DFT results

With WC, we obtain for HoPtBi (space group P42/mmc) a magnetic moment of 1.19 μB per atom.
With r²SCAN, we obtain for Li2NiTi3O8 (space group No. 146) a magnetic moment of 0.00 μB per atom.
With LDA, we obtain for TiV2NbO8 (space group Pmmm) a magnetic moment of 0.22 μB per atom.
With PBE, we obtain for FePt2Ni (space group No. 123) a magnetic moment of 1.18 μB per atom.
With PBEsol, we obtain for Fe6Co5Ni (space group No. 65) (-1% (001) biaxial strain) a magnetic moment of 2.13 μB per atom.
With PBEsol, we obtain for Fe2CoPd3Ni2 (space group No. 38) a magnetic moment of 1.25 μB per atom.
Calculations on siderite (FeCO3) (space group No. 167) ((0001) in-plane biaxial strain of +1.6%, no out-of-plane cell relaxation) with PBE yield a magnetic moment of 0.80 μB per atom.
With PBE, we obtain for MnFePtNi9 (space group No. 38) a magnetic moment of 0.97 μB per atom.
With PBE, we obtain for FeCoPtNi (space group No. 47) a magnetic moment of 1.40 μB per atom. In the lab, FeCoPtNi (alloy, Fm-3m) shows a saturation moment per atom of 1.452 μB (50 K, isothermal magnetization).
Calculations on CrFeO3 (space group No. 161) (+2% (0001) biaxial strain) with LDA+U yield a magnetic moment of 0.00 μB per atom.
Calculations on VMo3Se5Te3 (space group No. 156) with PBE yield a magnetic moment of 0.07 μB per atom.
With PBE, we obtain for MnFe2 (space group P-3m1) (+0.75% biaxial strain in the (10-10) plane) a magnetic moment of 1.72 μB per atom.
Calculations on MnCoPdNi (space group No. 47) with PBEsol yield a magnetic moment of 1.37 μB per atom.
With PBEsol, we obtain for LiMnO2 (space group No. 70) ((001) in-plane biaxial strain of -2.25%, no out-of-plane cell relaxation) a magnetic moment of 0.00 μB per atom.
With PBE, we obtain for Heusler MnRh2Sn (space group No. 225) a magnetic moment of 1.20 μB per atom. In the lab, MnRh2Sn (Fm-3m) shows a saturation moment per atom of 0.775 μB (L2_1).
Calculations on bunsenite (NiO) (-2% (110) biaxial strain) with PBE yield a magnetic moment of 0.86 μB per atom.